First-principles data

crystal & symmetry & system & theory & remark & result & experiment \\
\hline
RuAl$_{8}$ & - & (100) film, slab thickness ca. 13 Å, Miller indices {110} in the underlying cubic lattice, Co substitution at the outermost Al positions & r2SCAN meta-GGA & - & net spin moment 0.4 Bohr magnetons per atom & - \\
Zr4InGe & P4/mcc & neutral Ge vacancy, 24-atom cell, from the pure elements & DFT (PBEsol) & - & E$_{f}$ 3.5 eV & - \\
w-BN & - & - & GFN1-xTB (tight binding) & - & calculated max. energy gap near E$_{F}$ 9.657 eV; calculated HOMO-LUMO gap 9.657 eV & BN (hexagonal (hBN), P63/mmc): optical gap = 5.9 eV (electron energy loss spectroscopy) \\
RuPtNi$_{2}$ & #119 & - & DFT-LDA & - & DOS near E$_{F}$ (about ±0.2 eV) 1.362 states/eV per atom; average v$_{F}$ 2.557 10⁵ m/s & - \\
SnC$_{2}$N$_{4}$ & #224 & - & DFT (PBEsol) & - & absorption edge at α = 10 μm⁻¹ 4.731 eV; reflectance at 589 nm 5.850 %; refractive index n (λ = 589 nm) 1.638; extinction coefficient k at 589 nm 0.000; refractive index n (λ = 193 nm) 1.162; extinction coefficient k at 193 nm 0.954 & - \\
Rb$_{2}$RhCo$_{2}$S$_{4}$(110) surface & #69 & 7.4 Å slab & HISS & - & CBM depth below vacuum 3.6 eV & - \\
cristobalite-type GeO$_{2}$ & #92 & point defect Ag$_{Ge}$, substitution level 1/8 & r2SCAN+rVV10 & - & calculated max. energy gap near E$_{F}$ 1.807 eV; calculated HOMO-LUMO gap 0.000 eV & undoped GeO2 (rutile, P42/mnm): band gap = 4.6 eV \\
Au$_{2}$CuZn$_{4}$(0001) surface & #166 & 20.4 Å slab & BLYP & doubtful: it includes the strain energy of another functional's geometry & surface formation energy 0.4 J/m² & - \\
BaIrGe(001) surface & #198 & 10.1 Å slab & vdW-DF2 & - & vacuum work function 3.2 eV & - \\
Cd$_{5}$ZnSe$_{3}$Te$_{3}$ & #156 & - & HSE06 hybrid DFT & - & calculated max. energy gap near E$_{F}$ 1.104 eV; calculated HOMO-LUMO gap 1.104 eV & - \\
RbLiWO$_{4}$(100) surface & #82 & 14.4 Å slab & HSE06 hybrid DFT & - & CBM depth below vacuum 2.0 eV & - \\
Ta$_{5}$NbSi$_{4}$ & #83 & - & PET-OMAD-S (machine-learned potential) & - & G$_{VRH}$ 110.2 GPa; modulus of elasticity (Hill average) 278.8 GPa; maximum zone-centre vibrational frequency of the computational cell 469.8 cm^-1; alloy formation enthalpy from the P4/mbm parent compounds Nb$_{3}$Si$_{2}$ and Ta$_{3}$Si$_{2}$ 4.793 meV/atom; ν$_{VRH}$ 0.266; polycrystalline longitudinal elastic wave velocity v$_{l}$ 5.381 km s⁻¹ & - \\
Sc$_{4}$RhPd$_{2}$Ag(10$\bar{1}$0) surface & #166 & 4.0 Å slab & DFT (PBEsol) & - & vacuum work function 3.3 eV & - \\
Sr$_{2}$WAgO$_{6}$ & #12 & neutral point defect V$_{Sr}$, 30-atom simulation cell, with respect to the elemental phases & DFT (PBEsol) & - & E$_{f}$ 7.2 eV & - \\
Ni$_{2}$SeS$_{3}$ & - & sheet & HSEsol & - & CBM depth below vacuum 5.1 eV & - \\
scheelite LuPO$_{4}$(001) surface & - & 8.2 Å slab & WC & doubtful: it includes the strain energy of another functional's geometry & surface formation energy 0.9 J/m² & - \\